First-principles data

crystal	space group	theory	atomic volume [Å^3/atom]	measured
hexagonal TaPbSe2	No. 187	PET-OMAD-S (machine-learned potential)	23.7	volume 23.96 Å³/atom (diffraction)